{"formula": "Al1 As1 H1 Na1", "sg": "P63mc, hexagonal", "xc": "PET-MAD-S 1.6 (machine-learned potential)", "B0 [GPa]": 37}
{"formula": "Nb1 O9 V1 W1", "sg": "P3m1, trigonal", "xc": "DFT (PBEsol)", "net magnetic moment μ [μ_B/atom]": 0.02}
{"formula": "C8 Si5 Ti3", "sg": "P3m1, trigonal", "xc": "DFT (PBEsol)", "me* [m0]": 0.69}
{"formula": "Al3 As1 P2", "sg": "Imm2, orthorhombic", "xc": "DFT (PBEsol)", "static dielectric constant ε0": 10.9}
{"formula": "Zr2SSe2Te", "sg": "P3m1", "xc": "HISS+SOC", "theoretical bandgap [eV]": 0.00}
{"formula": "P2 Sc1 Ta1", "sg": "P4/mmm, tetragonal", "case": "in the ScZrP2 lattice", "xc": "HSE06 hybrid DFT", "electronic density of states near the Fermi level (within about 0.2 eV) [states/eV per atom]": 0.457, "mean Fermi velocity ⟨vF⟩ [10⁵ m/s]": 7.548}
{"formula": "Cd2 Se1 Te1", "sg": "P-4m2, tetragonal", "case": "ε_[001] = -1.5%, uniaxial", "xc": "DFT-LDA", "strain energy Es [meV/atom]": 0.549, "axial stress under uniaxial loading (tensile positive) [GPa]": -0.381}
{"formula": "Te4 Ti1 Zr1", "sg": "P2/m, monoclinic", "xc": "HSE06+D3(BJ)", "remark": "without LO-TO splitting", "top zone-centre optical mode [cm^-1]": 285}
{"formula": "As2 Sn2 Te5", "sg": "P-3m1, trigonal", "case": "-2% isotropic strain within the (0001) plane", "xc": "r²SCAN+rVV10", "volume [A^3/atom]": 29.2}
{"formula": "K1 Nb1 Te2", "sg": "P-6m2, hexagonal", "xc": "r2SCAN meta-GGA", "formation enthalpy [eV per atom]": -0.77}
{"formula": "Ti2PdAl3", "sg": "R-3m", "xc": "DFT (PBEsol)", "net magnetic moment μ [μ_B/atom]": 0.14}
{"formula": "C1 Pb1 V2", "sg": "P63/mmc, hexagonal", "xc": "DFT (PBEsol)", "remark": "without LO-TO splitting", "top zone-centre optical mode [cm^-1]": 699}
{"formula": "Cd1 Hg1 Te2", "sg": "P3m1, trigonal", "case": "in the PbCdTe2 lattice", "xc": "vdW-DF3-opt1", "theoretical bandgap [eV]": 0.00}
{"formula": "Ag1 Cu1", "sg": "P-6m2, hexagonal", "case": "in the PdAg lattice", "xc": "EAM (force field)", "lowest q = 0 optical phonon frequency ν_opt (minus sign if imaginary) [cm^-1]": 73.03}
{"formula": "HgCd5S2Te4", "sg": "P3m1", "xc": "r2SCAN meta-GGA", "formation enthalpy [eV per atom]": -0.53}
{"formula": "Au1 Cl4 K5", "sg": "C2/m, monoclinic", "xc": "r2SCAN meta-GGA", "me* [m0]": 0.85}
{"formula": "Mg5 Y1", "sg": "Cmmm, orthorhombic", "case": "under +1.2% shear between [001] and [100]", "xc": "DFT (PBEsol)", "remark": "without LO-TO splitting", "top zone-centre optical mode [cm^-1]": 234}
{"formula": "Ca1 Ga2 O7 P2", "sg": "R32, rhombohedral", "xc": "DFT (PBEsol)", "hole effective mass (harmonic mean over directions) [m0]": 1.863}
{"formula": "As2 Eu1 Mg2", "sg": "P-3m1, trigonal", "case": "-0.5% isotropic strain within the (0001) plane", "xc": "CHGNet 0.3.0 (machine-learned potential)", "strain energy Es [meV/atom]": 0.302, "avg. in-plane stress (+ = tension) [GPa]": -0.379}
{"formula": "Ni1 Ru1 Y2", "sg": "P4/mmm, tetragonal", "xc": "HSE12", "lowest q = 0 optical phonon frequency ν_opt (minus sign if imaginary) [cm^-1]": 88.30}
{"formula": "SnSbSe", "sg": "Pmn21", "xc": "r2SCAN meta-GGA", "volume [A^3/atom]": 31.1}
{"formula": "skippenite (Bi2Se2Te)", "sg": "R-3m", "case": "at 6 GPa", "xc": "r²SCAN+D3(BJ)", "theoretical bandgap [eV]": 0.72, "measured": "Bi2Se2Te (alloy, R-3m) at ambient pressure: band gap = 0.25 eV (ARPES at 10-80 K)"}
{"formula": "Co1 Cu1 Ni1 Sn2", "sg": "P3m1, trigonal", "xc": "OFR2", "formation enthalpy [eV per atom]": -0.07}
{"formula": "Ir7 Ni1 Ta4", "sg": "C2/m, monoclinic", "case": "-2% isotropic strain within the (001) plane", "xc": "DFT (PBEsol)", "remark": "without LO-TO splitting", "top zone-centre optical mode [cm^-1]": 224}
{"formula": "Br6 In2 Na1 Y1", "sg": "R3, rhombohedral", "xc": "SevenNet-0 (machine-learned potential)", "B0 [GPa]": 18}
{"formula": "K2AgOI", "sg": "P4/mmm", "xc": "HSE06 hybrid DFT", "volume [A^3/atom]": 27.1}
{"formula": "La4CdNiO4", "sg": "Cmmm", "xc": "DFT (PBEsol)", "formation enthalpy [eV per atom]": -2.24}
{"formula": "rock-salt SnTe", "sg": "Fm-3m", "case": "+1% biaxial strain in the (111) plane", "xc": "N12", "strain energy Es [meV/atom]": 1.128, "avg. in-plane stress (+ = tension) [GPa]": 0.635}
{"formula": "RuSi", "sg": "F-43m", "xc": "r²SCAN-L", "formation enthalpy [eV per atom]": 0.25, "measured": "RuSi (phase not stated): formation enthalpy = -15.9 kcal/mol (298 K)"}
{"formula": "rhenium diboride", "sg": "P63/mmc, hexagonal", "xc": "AM05", "theoretical bandgap [eV]": 0.00}
{"formula": "As2 Mg2 Na1 Rb1", "sg": "P4mm, tetragonal", "xc": "HSE06 hybrid DFT", "me* [m0]": 0.16}
{"formula": "Ca1 Cl2 N2", "sg": "C2/m, monoclinic", "xc": "MACE-MPA-0+D3(BJ) (machine-learned potential)", "B0 [GPa]": 10}